We ran GFN1-xTB (tight binding) on gallium arsenide in #107 (pressure: 1.5 GPa) (remark: without LO-TO splitting) and found that its highest-frequency Γ mode without LO–TO splitting is 168 cm^-1. Experiment gives GaAs (F-43m) at ambient pressure a highest zone-centre phonon of 269.1 cm⁻¹ (polycrystal, 295 K, micro-Raman).

We ran PW91 on WIrO4 in Cmmm (remark: without LO-TO splitting) and found that its highest-frequency Γ mode without LO–TO splitting is 724 cm^-1.

We ran SevenNet-0 (machine-learned potential) on Hf2Zr4CB5 in #156 (remark: without LO-TO splitting) and found that its highest-frequency Γ mode without LO–TO splitting is 584 cm^-1.

We ran LDA on tungsten disulfide in #194 (cell parameters taken from WSe2) (remark: without LO-TO splitting) and found that its highest-frequency Γ mode without LO–TO splitting is 415 cm^-1. In experiments on unstrained WS2 (P63/mmc), the highest zone-centre phonon is 438.3 cm⁻¹ (powder, 300 K, infrared reflectance).

We ran PBE on Y2O3 in R-3c (+1.5% biaxial strain in the (0001) plane, other dimensions held) (remark: without LO-TO splitting) and found that its highest-frequency Γ mode without LO–TO splitting is 541 cm^-1. In experiments on unstrained Y2O3 (Ia-3), the highest zone-centre phonon is 592 cm⁻¹ (powder, Raman).

When orthorhombic silicon disulfide is calculated with PBE+D3(BJ) (remark: without LO-TO splitting), the highest-frequency Γ mode without LO–TO splitting is 612 cm^-1. Measurements on it find a highest zone-centre phonon of 630 cm⁻¹ (bulk chain structure of edge-sharing tetrahedra, Raman).

When Pb2CGe in #156 is calculated with PET-OMat-S (machine-learned potential) (remark: without LO-TO splitting), the highest-frequency Γ mode without LO–TO splitting is 404 cm^-1.

When SbB7N8 in #38 is calculated with GFN1-xTB (tight binding) (remark: without LO-TO splitting), the highest-frequency Γ mode without LO–TO splitting is 1539 cm^-1.

We ran CHGNet 0.3.0 (machine-learned potential) on Ba2BiNbO6 in #123 (remark: without LO-TO splitting) and found that its highest-frequency Γ mode without LO–TO splitting is 695 cm^-1.

We ran r2SCAN on zircon-type lanthanum phosphate (remark: without LO-TO splitting) and found that its highest-frequency Γ mode without LO–TO splitting is 1025 cm^-1. Experiment gives LaPO4 (P21/c) a highest zone-centre phonon of 1092 cm⁻¹ (powder, 295 K, infrared absorption).

When Mg3Al2O6 in #160 is calculated with SevenNet-l3i5 (machine-learned potential) (remark: without LO-TO splitting), the highest-frequency Γ mode without LO–TO splitting is 703 cm^-1.

When Au4InSb in #146 is calculated with PET-OMAD-S (machine-learned potential) (remark: without LO-TO splitting), the highest-frequency Γ mode without LO–TO splitting is 176 cm^-1.

When Be3MgO4 in #6 is calculated with PBEsol (remark: without LO-TO splitting), the highest-frequency Γ mode without LO–TO splitting is 898 cm^-1.

When LiPbSi in #194 is calculated with PBEsol (remark: doubtful; without LO-TO splitting), the highest-frequency Γ mode without LO–TO splitting is 314 cm^-1.

We ran PBE on PbTiO2S in P4mm (at 10 GPa) (remark: without LO-TO splitting) and found that its highest-frequency Γ mode without LO–TO splitting is 465 cm^-1.

When BaMnGe2 in #139 is calculated with PET-OMat-S (machine-learned potential) (remark: without LO-TO splitting), the highest-frequency Γ mode without LO–TO splitting is 275 cm^-1.